Computed values

1. SrZrGe$_{2}$O$_{7}$ [C2, no. 5]: HSE06 calculated band gap 5.84 eV
2. ZnSO4 [I-4]: HSE06 calculated band gap 6.71 eV
3. magnesium zinc telluride (MgZn$_{3}$Te$_{4}$) [Pmn2$_{1}$, no. 31]: r2SCAN+rVV10 calculated band gap 2.06 eV [experimental value: MgZn3Te4 (alloy, F-43m): band gap = 2.4 eV (UV-vis-NIR transmittance)]
4. HgC$_{4}$N$_{2}$H$_{14}$Br$_{4}$ [P2$_{1}$/c, no. 14]: HSE06 calculated band gap 2.62 eV
5. Sr$_{2}$La$_{2}$MgTi$_{3}$O$_{12}$ [P1, no. 1]: HSE06 calculated band gap 3.66 eV
6. cesium aluminum titanium oxide (CsAlTiO$_{4}$) [Imm2, no. 44]: HSE06 calculated band gap 5.82 eV
7. thulium silver tungsten oxide (TmAgW$_{2}$O$_{8}$) [P2/c, no. 13]: HSE06 (remark: 4f levels left out) calculated band gap 3.34 eV
8. strontium copper phosphide (SrCu$_{5}$P$_{3}$) [Cmcm, no. 63]: HSE06 calculated band gap 0.00 eV